Calculated properties

Within LDA, Pb₃Si₅ (space group R3m) (remark: without LO-TO splitting) is found to have a top zone-centre optical mode of 457 cm-1. plattnerite (lead(IV) oxide) (-2.4% biaxial strain in the (100) plane) was studied in LDA (remark: without LO-TO splitting), where its top zone-centre optical mode equals 640 cm-1. In experiments on unstrained PbO2 (P42/mnm), the highest zone-centre phonon is 653 cm⁻¹ (Raman). ordered AlAs₀.₅Sb₀.₅ (space group P3m1) was studied in AM05 (remark: without LO-TO splitting), where its top zone-centre optical mode equals 352 cm-1. Within MACE-MPA-0 (machine-learned potential), MnCd3O4 (space group Pmmm) (on the lattice of MgCd3O4) (remark: without LO-TO splitting) is found to have a top zone-centre optical mode of 440 cm-1. Within LDA, Cu₂Sr (space group Fd3̄m) (remark: without LO-TO splitting) is found to have a top zone-centre optical mode of 153 cm-1. AlNaSe₂ (space group C2/c) (+0.8% biaxial strain in the (001) plane) was studied in PET-OMat-S+D3(BJ) (machine-learned potential) (remark: doubtful: it relaxed to a cell whose proportions differ from the given one's by over 8%; without LO-TO splitting), where its top zone-centre optical mode equals 409 cm-1. ordered Ga₀.₅Al₀.₅Sb (space group Pmm2) was studied in r2SCAN (remark: without LO-TO splitting), where its top zone-centre optical mode equals 330 cm-1. Within PBEsol, BiFeO₆PbSr (space group F4̄3m) (on the lattice of SrPbFeNbO6) (remark: doubtful; without LO-TO splitting) is found to have a top zone-centre optical mode of 636 cm-1. Within optB88-vdW, RuN₂ (ruthenium dinitride) (space group Pnnm) (at 9 GPa) (remark: without LO-TO splitting) is found to have a top zone-centre optical mode of 973 cm-1. Within PBEsol, PtSiTi (space group P6̄2m) (remark: without LO-TO splitting) is found to have a top zone-centre optical mode of 411 cm-1. Within r2SCAN, BPd (space group Cmcm) (remark: without LO-TO splitting) is found to have a top zone-centre optical mode of 907 cm-1. Within HSE06, Hf2WPd (space group P4/mmm) (remark: without LO-TO splitting) is found to have a top zone-centre optical mode of 169 cm-1. Sn2S2SeTe (space group P3m1) was studied in r²SCAN+rVV10 (remark: without LO-TO splitting), where its top zone-centre optical mode equals 320 cm-1. Au₂Hf (space group I4/mmm) was studied in HSE06 (remark: without LO-TO splitting), where its top zone-centre optical mode equals 149 cm-1. NiPd₅ (space group P4/mmm) was studied in SevenNet-0 (machine-learned potential) (remark: without LO-TO splitting), where its top zone-centre optical mode equals 206 cm-1. Au₅Ta (space group C2/m) (at 3 GPa) was studied in PBEsol (remark: without LO-TO splitting), where its top zone-centre optical mode equals 167 cm-1. Within PBEsol, GaN₂Nb₄Si (space group P6̄m2) (remark: without LO-TO splitting) is found to have a top zone-centre optical mode of 544 cm-1. Au₄CaPd (space group F4̄3m) was studied in HISS (remark: without LO-TO splitting), where its top zone-centre optical mode equals 224 cm-1. Within LDA, GeH3Cl (space group Cmc21) (remark: without LO-TO splitting) is found to have a top zone-centre optical mode of 2132 cm-1. ordered Zr₁.₅Ti₀.₅PSe₂ (space group Pm) was studied in r²SCAN+D3(BJ) (remark: without LO-TO splitting), where its top zone-centre optical mode equals 385 cm-1. Within MACE-MPA-0 (machine-learned potential), SiTaV (space group Imma) (remark: without LO-TO splitting) is found to have a top zone-centre optical mode of 412 cm-1. Within PBEsol, Sc2O2Se (space group P-3m1) (-3% uniaxial strain along [0001], other dimensions held) (remark: without LO-TO splitting) is found to have a top zone-centre optical mode of 516 cm-1. Within r²SCAN+rVV10, Zr2HfNbSe8 (space group C2/m) (-1% biaxial strain in the (100) plane) (remark: without LO-TO splitting) is found to have a top zone-centre optical mode of 266 cm-1. Ge₂Ir (space group Pnnm) was studied in PBEsol (remark: without LO-TO splitting), where its top zone-centre optical mode equals 270 cm-1. Within r2SCAN, GaB2 (space group P6/mmm) (remark: without LO-TO splitting) is found to have a top zone-centre optical mode of 897 cm-1. Within HSE06, AsAuPb (space group P3m1) (on the lattice of AuSnAs) (remark: without LO-TO splitting) is found to have a top zone-centre optical mode of 177 cm-1. Within r2SCAN, Cu₃O₄Sr (space group Cmmm) (-1% uniaxial strain along [010]) (remark: without LO-TO splitting) is found to have a top zone-centre optical mode of 613 cm-1. IrMoO₆Ru (space group P3m1) (+1% biaxial strain in the (0001) plane) was studied in PET-OMat-S (machine-learned potential) (remark: without LO-TO splitting), where its top zone-centre optical mode equals 595 cm-1. Within HISS, C₃SiTiV (space group P3m1) (at 6 GPa) (remark: without LO-TO splitting) is found to have a top zone-centre optical mode of 863 cm-1. FeCoSi2 (space group P4/mmm) was studied in r2SCAN (remark: without LO-TO splitting), where its top zone-centre optical mode equals 384 cm-1. KSr2AsO (space group P4/mmm) was studied in r2SCAN (remark: doubtful: two programs disagree under PBEsol; without LO-TO splitting), where its top zone-centre optical mode equals 406 cm-1. Br₆Ga₂Pb (space group R3) (-4.5% biaxial strain in the (0001) plane) was studied in r²SCAN+D3(BJ) (remark: without LO-TO splitting), where its top zone-centre optical mode equals 314 cm-1.